Simulation summary

TiNbMo [Imma] by SevenNet-0 (machine-learned potential) => volume 18.2 Å3/atom
Ba$_2$AuAs [R$\bar{3}$m] by DFT-PBEsol => formation energy -0.84 eV atom⁻¹
MgSc2Ta [Cmmm] by PET-MAD-S 1.6 (machine-learned potential) => G$_{VRH}$ 38.20 GPa, Young's modulus (Voigt–Reuss–Hill average) 93.88 GPa, Voigt-Reuss-Hill Poisson ratio ν$_{VRH}$ 0.229, isotropic aggregate V$_P$ 4.414 km/s, speed of sound (shear waves, polycrystal) 2.618 km/s, Debye characteristic temperature from elastic data 308.1 K
cubic AlN [F$\bar{4}$3m], strained +2.25% in shear between [110] and [001] by AM05 => total energy per atom referenced to zero strain 2.998 meV/atom, shear component of the stress tensor 4.057 GPa
IrSbP [P21/c], -3% biaxial strain in the (001) plane by DFT-r2SCAN => volume 17.9 Å3/atom
Ba$_2$CN$_2$BrI [Cm], at 1.5 GPa by SOGGA (remark: without LO-TO splitting) => ω$_{max}$(Γ) 2024 1/cm
BaMgAlSn$_2$ [I$\bar{4}$m2], strained +1.5% in shear between [001] and [100] by DFT-HSE06 => lowest optical phonon frequency at Γ (imaginary shown as negative) 41.38 1/cm
HfTiWPd [P4mm] by DFT-PBEsol => bulk modulus K 181 GPa
Ti$_2$SSe$_3$ [P$\bar{1}$] by rVV10 => volume 22.5 Å3/atom
TaAgAl [I4mm] by DFT-PBEsol => formation energy -0.07 eV atom⁻¹
Ti$_2$Ni$_5$Pd [I4/mmm] by PET-OMat-S (machine-learned potential) => bulk modulus K 190 GPa
HfZr$_2$B$_6$ [P6/mmm] by DFT-PBEsol (remark: without LO-TO splitting) => ω$_{max}$(Γ) 803 1/cm
Rb$_3$AgI$_2$ [Immm] by PET-MAD-S 1.6 (machine-learned potential) => lowest optical phonon frequency at Γ (imaginary shown as negative) 24.81 1/cm
chalcopyrite MgSiP$_2$ by PET-OMAD-S (machine-learned potential) => volume 20.7 Å3/atom [measured: volume = 20.65 Å³/atom (diffraction)]
AlB$_2$N$_3$ [Cm], at 5 GPa by RS-DDH => theoretical min. direct gap 4.976 eV
Co$_2$AlSi [Fm$\bar{3}$m] by vdW-DF2 => Debye characteristic temperature from elastic data 530.5 K